First-principles data

monoclinic aluminum gallium nitride (AlGa$_{5}$N$_{6}$) in Cm; GFN1-xTB (tight binding); bulk modulus B: 98 GPa
trigonal ruthenium cobalt nickel silicide (RuCoNiSi$_{6}$) in P3m1, under biaxial strain of +3% in the (0001) plane; revTPSS; density of states within about 0.2 eV of the Fermi energy: 0.369 states/eV per atom
hexagonal Pd$_{4}$ZnPb intermetallic in P-6m2; PET-OMat-S (machine-learned potential); volume: 17 Å3/atom
trigonal RuCu$_{9}$Al$_{2}$ intermetallic in P-3m1, pressure: 2.5 GPa; r2SCAN; density of states within about 0.4 eV of the Fermi energy: 0.444 states/eV per atom
orthorhombic hafnium nickel silicide (Hf$_{3}$Ni$_{2}$Si$_{3}$) in Cmcm, under biaxial strain of +1.6% in the (010) plane; PBEsol; computed energy band gap: 0.0 eV
rhombohedral lanthanum lead hafnium oxide (La$_{2}$PbHfO$_{6}$) in R-3; r2SCANh; computed energy band gap: 3.5 eV
Al8P2As3Sb3 in P3m1, +2.4% uniaxial strain along [0001], other dimensions held; PET-MAD-S 1.6 (machine-learned potential); E$_{strained}$ − E$_{unstrained}$: 5.859 meV per atom; uniaxial stress (+ tensile, − compressive): 3.132 GPa
tetragonal barium silver arsenide (BaAg$_{2}$As$_{2}$) in I4/mmm; PET-MAD-S 1.6 (machine-learned potential); volume: 23 Å3/atom; vs measured: volume 23.02 Å³/atom (295 K, diffraction)
trigonal Ga$_{3}$PAs$_{2}$ in P3m1; PBE+D3(BJ); computed direct band gap: 0.728 eV
27R-SiC in R3m, +1% biaxial strain in the (0001) plane; Vashishta (force field); volume: 10 Å3/atom; vs measured: unstrained SiC (27-layer polytype, R3m): volume 10.34 Å³/atom (diffraction)
tetragonal Al$_{3}$AsSb$_{2}$ in P-4m2; AM05; hole effective mass (harmonic mean over directions): 0.177 m0
monoclinic Au$_{2}$CuInSn$_{4}$ intermetallic in P2/m; r2SCAN; volume: 24 Å3/atom
h-BN in P6$_{3}$/mmc, ε_[1-100] = +3%, uniaxial; rev-vdW-DF2; strain averaged over the two transverse directions: -0.204 %
Cs2CrCl4 in I4/mmm; LDA; total density of states (TDOS) at E$_{F}$: 0.120 states/eV per atom; electron spin polarization in an energy window around E$_{F}$: 100 %; largest on-site spin moment: 3.735 μB
orthorhombic barium titanium oxide (BaTiO$_{3}$) in Amm2, ε_[010] = +3%, uniaxial; SevenNet-0 (machine-learned potential); volume: 14 Å3/atom; vs measured: unstrained BaTiO3 (Amm2): volume 12.87 Å³/atom (diffraction)
tetragonal zirconium titanium oxide (ZrTi$_{3}$O$_{8}$) in P-4m2, ε_[001] = -1.5%, uniaxial; PET-MAD-S 1.6 (machine-learned potential); volume: 12 Å3/atom
2H-SnS$_{2}$ in P-3m1, under biaxial strain of -1.6% in the (0001) plane; PBE+D3(BJ); lattice constant a: 3.609 Å; cell length c: 5.877 Å; volumetric mass density: 4.581 g cm⁻³; mean nearest-neighbour distance: 2.566 Å; shortest S nearest-neighbour distance: 2.566 Å; distance from sulfur to the furthest atom in its first coordination sphere: 2.566 Å; vs measured: unstrained SnS2 (P-3m1): density 4.5 g/cm³ (288 to 298 K); unstrained SnS2 (trigonal, P-3m1): a = 3.64, c = 5.87 Å
rock-salt HfN in Fm-3m, at 5 GPa; PBE (remark: without LO-TO splitting); highest Γ-point phonon frequency: 497 1/cm
ZrPtSe$_{2}$Te$_{2}$, isolated sheet, +1.5% in-plane biaxial strain; revTPSS (remark: doubtful); electron affinity (EA): 4.5 eV
cubic KMgNdHg intermetallic in F-43m; MS2; E$_{f}$: 0.1 eV per atom
Y4Sb2Te3 in P-43m, at 4 GPa; r2SCAN; computed energy band gap: 0.0 eV
SnCuO2 in P4mm; PBE+D3(BJ) (remark: without LO-TO splitting); highest Γ-point phonon frequency: 531 1/cm
cubic GeSi$_{5}$N$_{8}$ in F-43m; PBEsol; lattice constant a: 7.821 Å; volumetric mass density: 4.514 g cm⁻³; mean nearest-neighbour distance: 1.835 Å
FeMoSi2 in P21, +1.5% shear strain between [010] and [100]; MACE-MPA-0 (machine-learned potential); E$_{strained}$ − E$_{unstrained}$: 0.786 meV per atom; shear stress: 1.290 GPa